## LaCmCl6 [P-6]
MVS results
net magnetic moment μ: 0.88 Bohr magnetons per atom

## tin molybdenum tungsten oxide Sn2MoWO8 [Imm2, #44], (1+1) SL
LDA results
net magnetic moment μ: 0.26 Bohr magnetons per atom

## manganese cobalt germanide MnCoGe [P6_3/mmc, #194]
PBEsol+SOC results
net magnetic moment μ: 0.95 Bohr magnetons per atom
lab value: saturation moment per atom 0.9267 μB (hexagonal Ni2In-type, literature measurement)

## sodium copper manganese telluride NaCuMnTe2 [P3m1, #156]
r2SCAN results
net magnetic moment μ: 1.00 Bohr magnetons per atom